First-principles data

Calculations on the (11-20) surface of wurtzite CdO (space group P63mc) (14.5 Å film) with HISS (remark: doubtful: it includes the strain energy of another functional's geometry) yield an E_surf of 0.9 J m-2. Experimentally, CdO (Fm-3m) has a mean surface energy of 0.5 J/m² (rough surface enthalpy from heat of dissolution of powder, heat of solution calorimetry).

Calculations on Zn substituting for As (site 3 of 4) in AsS2 (space group No. 4) (1 in 8) with GW (G₀W₀@r²SCAN) yield a calculated largest gap near E_F of 1.401 eV and a calculated highest occupied to lowest unoccupied eigenvalue gap of 0.662 eV.

Calculations on In4CuPt2 (10-11) (space group No. 166) (3.7 Å film) with HSEsol yield a calculated electronic band gap of 0.0 eV.

With r2SCAN meta-GGA, we obtain for Nb substituting for Ta (site 4 of 4) in Ta4Cr2C3 (space group P3m1) (1 in 16) a substitutional energy of 0.2 eV.

With r2SCAN meta-GGA, we obtain for a neutral N-site vacancy (5-fold site) in TaCa5N4F2 (space group No. 38) (36-atom cell) a largest host-atom relaxation distance of 0.617 Å.

With PET-MAD-S 1.6 (machine-learned potential), we obtain for Tl2Ag2S3Se (space group No. 1) a volume per atom of 26 Å³ per atom.

Calculations on Ga2Te5 (space group No. 87) with r2SCAN meta-GGA yield a calculated largest gap near E_F of 1.280 eV and a calculated highest occupied to lowest unoccupied eigenvalue gap of 1.280 eV. Experiment gives Ga2Te5 (I4/m) a smallest direct gap of 1.36 eV (film, optical absorption corrected for scattering).

Calculations on Ni3Pd4Co5 (space group No. 8) with r2SCAN meta-GGA yield an electronic density of states near the Fermi level (within about 0.4 eV) of 0.953 states/eV per atom, a spin polarization near the Fermi level of -72.68 % and a maximum local spin moment of 2.078 μ_B.

Calculations on a neutral Ca antisite on the Sr site in Ru2CaSrGe2 (space group No. 99) (24-atom cell, from the pure elements) with LAK (remark: doubtful: it includes the strain energy of another functional's geometry) yield an E_f of -0.2 eV.

Calculations on As substituting for Te (site 1 of 3) in a sheet of W2SeTe3 (1 in 18) with r²SCAN+rVV10 yield a calculated largest gap near E_F of 1.152 eV and a calculated highest occupied to lowest unoccupied eigenvalue gap of 0.000 eV.

Calculations on Ti2Sr2As2OF2 (100) (space group No. 139) (6.0 Å film) with PBEsol+DMFT yield a largest lasting magnetic moment of any d shell in the paramagnetic regime of 0.427 μ_B, a max. d-shell μ_inst of 1.534 μ_B and a quasiparticle mass renormalization of 1.311.

With PET-OMat-S (machine-learned potential), we obtain for a neutral Se-site vacancy (site 3 of 4) in Hf3Se4Te2 (space group No. 156) (36-atom cell, from the pure elements) (remark: doubtful: it includes the strain energy of another functional's geometry) an E_f of 3.5 eV.

Calculations on F substituting for O (next to 3 Cr and 2 Mg) in CaTi2O4-type Cr2MgO4 (1 in 24) with r2SCAN meta-GGA (remark: not the ground state) yield a unit-cell parameter a of 2.875 Å, a b of 9.511 Å, a lattice constant c of 9.683 Å, an average distance from the impurity site to the 5 nearest atoms of 2.239 Å and an atomic volume change ΔΩ/Ω_0 of 0.401 %.

Calculations on Ga3Al2As4Sb (space group Cm) with r2SCAN meta-GGA yield a unit-cell parameter a of 13.52 Å, a b of 4.081 Å and a lattice constant c of 9.993 Å.

Calculations on AlGaInAsSb2 (space group No. 1) with HSE12 yield a median photon energy hν for optical transitions of 4.242 eV.

With HSE06 hybrid DFT, we obtain for Mn3Sc2Ge (space group No. 194) an electronic density of states near the Fermi level (within about 0.4 eV) of 0.482 states/eV per atom.

Calculations on Na5HCl4 (space group No. 166) with r2SCAN meta-GGA yield a volume per atom of 20 Å³ per atom.

With DFT (PBEsol), we obtain for Zn substituting for In (site 2 of 2) in In2YCsCl6 (space group No. 146) (1 in 6) a substitutional energy of 1.4 eV.

Calculations on Hf substituting for Sc (site 2 of 3) in Ir3Sc5 (space group No. 2) (1 in 20) with DFT (PBEsol) yield a substitutional energy of 0.2 eV.

Calculations on La2Mg (space group No. 69) with DFT-LDA yield an electronic density of states near the Fermi level (within about 0.4 eV) of 1.275 states/eV per atom.

With rev-vdW-DF2, we obtain for the (110) surface of TiMnRuAl (space group F-43m) (8.4 Å film) a net magnetic moment μ of 0.5 μ_B/atom.

Calculations on a neutral Br-site vacancy (site 1 of 4) in PBr5 (space group No. 57) (48-atom cell) with r²SCAN0 yield a calculated highest occupied to lowest unoccupied eigenvalue gap of 1.956 eV, a total spin moment per cell of 1 μ_B and a maximum local spin moment of 0.199 μ_B.

Calculations on In6NP3As2 (space group No. 8) with PET-MAD-S 1.6 (machine-learned potential) yield a Voigt–Reuss–Hill shear modulus of 30.14 GPa, a Hill Young's modulus E_H of 78.73 GPa, a ν_H of 0.306 and a Vickers hardness (empirical model) of 4.551 GPa.

Calculations on a neutral Cu interstitial in Zn5CdSeTe5 (space group No. 156) (36-atom cell) with DFT (PBEsol) (remark: doubtful) yield a total spin moment per cell of 0.342 μ_B and a maximum local spin moment of 0.037 μ_B.